First-principles data

crystal, space group, case, lab value, method, remark, result
FePtPd2Ni4, Pmm2, "neutral Ni vacancy (site 4 of 4), under -0.5% of biaxial strain in the (010) plane ({100} on the underlying tetragonal axes), 32-atom cell", -, PBEsol, -, average outward relaxation of the first-neighbor shell around the defect -0.022 Å; maximum change in position of a host atom 0.069 Å
LiScS2, R-3m, -, a = 3.687 Å (powder diffraction), PBE, -, lattice parameter a 3.692 Å; c 18.26 Å; mass density 2.682 g cm⁻³; average nearest-neighbor distance ⟨dNN⟩ 2.602 Å; minimum interatomic distance 2.585 Å
Nb₂CN, "R3̄m, No. 166", -, -, LDA, -, electronic DOS in a window of about ±0.4 eV centered on the Fermi energy 0.330 states/eV per atom
(112̄0)-oriented MgS₂ surface, "R3̄m, No. 166", 5.9 Å film, -, MACE-MPA-0+D3(BJ) (machine-learned potential), -, E_surf 0.91 J m⁻²
(110)-oriented TaV₄ surface, "C2/m, No. 12", 4.1 Å film, -, PBEsol, doubtful: it includes the strain energy of another functional's geometry, E_surf 2.81 J m⁻²
GaAlPSb, "P3m1, No. 156", -, -, PBE+D3(BJ), doubtful: it includes the strain energy of another functional's geometry, formation energy -0.18 eV per atom
Si₂CGe, "P4̄m2, No. 115", "neutral silicon on the carbon site, 32-atom cell", -, GFN1-xTB (tight binding), -, electronic DOS in a window of about ±0.4 eV centered on the Fermi energy 0.139 states/eV per atom
alpha-cristobalite silicon dioxide, "P4₁2₁2, No. 92", "neutral copper interstitial, 24-atom cell", "undoped SiO2 (amorphous, fused silica): band gap = 9.0 eV (298 K)", HSE06, doubtful, calculated max. energy gap near EF 2.329 eV
YScInN3, I4mm, -, -, PBEsol, -, directional harmonic mean hole mass ⟨1/mh*⟩⁻¹ 0.383 m0; modulus of rigidity (Hill average) 110.8 GPa; VRH-averaged elastic modulus E 276.0 GPa; elastic constant C11 348.6 GPa; elastic constant C12 77.21 GPa
Ge, P43212, -, volume = 20.45 Å³/atom (diffraction), PET-OMat-S (machine-learned potential), -, volume 21.7 Å^3/atom
GeSi₅C₅Sn, "P3m1, No. 156", "neutral germanium on the carbon site (site 2 of 5), 36-atom cell", -, PBE, -, electronic DOS in a window of about ±0.4 eV centered on the Fermi energy 0.153 states/eV per atom
alpha-LiAlO2, R-3m, "(11-20) surface, 5.7 Å film", -, PBE+D3(BJ), -, electron affinity (EA) 2.47 eV